At the PBE level, HfMg4O8Si in C2/m (+2% uniaxial strain along [010]) shows a longest center-to-vertex distance in the O coordination polyhedron of 2.121 angstrom and an avg. transverse strain εT of -0.567 %.

According to r2SCAN, CsLaFeTaO6 in F-43m has a cell volume per atom of 13 Å³/atom.

According to r2SCAN, B3P2As in I-4m2 (+0.5% uniaxial strain along [100]) has a theoretical band gap Eg of 1.2 eV.

At the HSE06 level, ilmenite CdO3Ti in R-3 shows a theoretical band gap Eg of 4.5 eV. Measurements on CdO3Ti (R-3) find a band gap of 4.03 eV (film, 174.85 nm, UV-Vis transmission).

At the PBEsol level, rocksalt CTa (remark: without LO-TO splitting) shows a highest-frequency Γ mode without LO–TO splitting of 563 cm^-1.

At the PBE level, C2NbTaV in R3m (+2.25% uniaxial strain along [0001]) shows a theoretical band gap Eg of 0.0 eV.

At the PBEsol level, MoN4Zr3 in Cmmm shows a cell volume per atom of 11 Å³/atom.

At the r2SCAN0 level, rutile-type F2Fe (+2% uniaxial strain along [100]) shows a theoretical Eg (direct) of 4.867 eV and a largest on-site spin moment of 3.761 μB. Measurements on unstrained F2Fe (rutile, P42/mnm) find an ordered moment of 3.93 μB (single crystal, for Fe, high-energy nonresonant magnetic x-ray diffraction).